First-principles data

compound; symmetry; case; measured; method; result
RuNiCuAl3; #63; -; -; r2SCAN; "lattice constant a 4.218 Å; cell parameter along the b axis 8.594 Å; length of lattice vector c 8.547 Å; density 6.522 g cm⁻³; mean NN distance 2.467 Å"
Ti4HfCN4; #160; -; -; PBEsol; "lattice constant a 3.038 Å; length of lattice vector c 37.04 Å; density 7.372 g cm⁻³; mean NN distance 2.134 Å; minimum distance from Hf to its nearest neighbors 2.187 Å; longest Hf bond length in the first coordination shell 2.195 Å"
AlB3N4; #215; -; -; PBEsol; "lattice constant a 3.819 Å; density 3.441 g cm⁻³; mean NN distance 1.637 Å"
sillimanite (Al2SiO5); #62; +1.5% (100) biaxial strain; "Al2SiO5 (Pnma): a = 7.675, b = 5.775, c = 7.486 Å (diffraction, on the paper's own axes); unstrained Al2SiO5 (sillimanite, Pnma): density = 3.25 g/cm³ (natural fibrous gem)"; PBEsol; "lattice constant a 7.575 Å; cell parameter along the b axis 5.877 Å; length of lattice vector c 7.631 Å; density 3.168 g cm⁻³; mean NN distance 1.692 Å; minimum distance from O to its nearest neighbors 1.590 Å"
CdZnSSe; #156; -; -; PBE; "lattice constant a 4.094 Å; length of lattice vector c 20.39 Å; density 4.861 g cm⁻³; mean NN distance 2.479 Å"
Sc2InAlO6; R3; R3 order with 46% unlike pairs; -; LDA; "lattice constant a 5.206 Å; length of lattice vector c 13.67 Å; density 5.086 g cm⁻³; mean NN distance 1.964 Å"
RuBi2FeO6; #12; -; -; PBEsol; "lattice constant a 5.699 Å; cell parameter along the b axis 5.326 Å; length of lattice vector c 7.984 Å; density 9.194 g cm⁻³; mean NN distance 2.012 Å; ∠(a, c) of the conventional cell 90.75 °"
Mo3MnC3; #63; -; -; PBE; "lattice constant a 2.854 Å; cell parameter along the b axis 9.699 Å; length of lattice vector c 10.61 Å"
Ta3SnS6; P63/mcm; -1% biaxial strain in the (11-20) plane; -; PBEsol; "lattice constant a 5.692 Å; length of lattice vector c 14.35 Å; density 6.995 g cm⁻³; mean NN distance 2.486 Å; minimum distance from S to its nearest neighbors 2.449 Å; longest S bond length in the first coordination shell 2.479 Å"
Sn2Si2S4TeSe3; -; 2D sheet; -; PBE; "lattice constant a 7.092 Å; cell parameter along the b axis 12.86 Å; mean NN distance 2.462 Å; thickness excluding van der Waals radii 3.268 Å"
SmCoIn; Pnma; -; -; PBE; "lattice constant a 7.113 Å; cell parameter along the b axis 4.141 Å; length of lattice vector c 8.504 Å"
IrPt2CuAl2; P-4m2; -; -; PBEsol; "lattice constant a 4.337 Å; length of lattice vector c 5.304 Å; density 11.65 g cm⁻³; mean NN distance 2.511 Å"
EuGaAl3; #119; -; -; PBEsol; "lattice constant a 4.312 Å; length of lattice vector c 10.91 Å; density 4.953 g cm⁻³; mean NN distance 2.708 Å; minimum distance from Al to its nearest neighbors 2.511 Å; longest Al bond length in the first coordination shell 2.611 Å"
Co7Pd3; #156; -; -; PBE; "lattice constant a 2.623 Å; length of lattice vector c 20.84 Å; density 9.789 g cm⁻³; mean NN distance 2.509 Å; minimum distance from Co to its nearest neighbors 2.423 Å; longest Co bond length in the first coordination shell 2.671 Å"
In3AlP3Sb; Amm2; -; -; PBE; "lattice constant a 3.892 Å; cell parameter along the b axis 11.12 Å; length of lattice vector c 8.153 Å; density 5.518 g cm⁻³; mean NN distance 2.656 Å"
BeBr2; Ibam; -; a = 5.569, b = 10.405, c = 5.543 Å (diffraction, on the paper's own axes), density = 3.465 g/cm³ (orthorhombic, 298 K); PBE+D3(BJ); "lattice constant a 5.505 Å; cell parameter along the b axis 10.42 Å; length of lattice vector c 5.499 Å; density 3.554 g cm⁻³; mean NN distance 2.189 Å"
BaSrTi2O6; #107; -; -; PBE; "lattice constant a 5.612 Å; length of lattice vector c 8.197 Å; density 5.360 g cm⁻³; mean NN distance 2.081 Å"
fluorite CdF2; -; at 4 GPa; "CdF2 (Fm-3m) at ambient pressure: density = 6.382 g/cm³ (293 K); CdF2 (cF12, Fm-3m) at ambient pressure: a = 5.39 Å"; r2SCAN; "lattice constant a 5.346 Å; density 6.540 g cm⁻³; mean NN distance 2.315 Å; minimum distance from Cd to its nearest neighbors 2.315 Å; longest Cd bond length in the first coordination shell 2.315 Å; ΔV/V_0 -3.178 %"
WC-type VN; -; -; VN (cubic, Fm-3m): density = 6080 kg/m³; PBE; "lattice constant a 2.742 Å; length of lattice vector c 2.648 Å; density 6.254 g cm⁻³; mean NN distance 2.064 Å; shortest V nearest-neighbor distance 2.064 Å"
Sc2InAlN4; #10; -1% (010) biaxial strain; -; PBE; "lattice constant a 5.349 Å; cell parameter along the b axis 3.205 Å; length of lattice vector c 5.465 Å; density 5.412 g cm⁻³; mean NN distance 2.173 Å; minimum distance from N to its nearest neighbors 2.116 Å"
Si6C5Ge; Pmm2; -; -; r2SCAN; "lattice constant a 3.137 Å; cell parameter along the b axis 9.814 Å; length of lattice vector c 4.536 Å; density 3.581 g cm⁻³; mean NN distance 1.932 Å"
Ga3AlAs4; #156; +3.6% strain applied along the [0001] axis; -; r2SCAN; "lattice constant a 3.977 Å; length of lattice vector c 13.65 Å; density 4.760 g cm⁻³; mean NN distance 2.462 Å; minimum distance from Al to its nearest neighbors 2.459 Å; longest Al bond length in the first coordination shell 2.528 Å"
InGaAl2Sb4; #156; -1% (0001) biaxial strain; -; PBEsol; "lattice constant a 4.360 Å; length of lattice vector c 14.56 Å; density 5.025 g cm⁻³; mean NN distance 2.672 Å; minimum distance from Sb to its nearest neighbors 2.645 Å; longest Sb bond length in the first coordination shell 2.811 Å"
Cd2SSe; P4/mmm; +1.6% uniaxial strain along [001]; -; PBEsol; "lattice constant a 3.889 Å; length of lattice vector c 5.621 Å; density 6.560 g cm⁻³; mean NN distance 2.750 Å; minimum distance from Se to its nearest neighbors 2.750 Å; longest Se bond length in the first coordination shell 2.811 Å"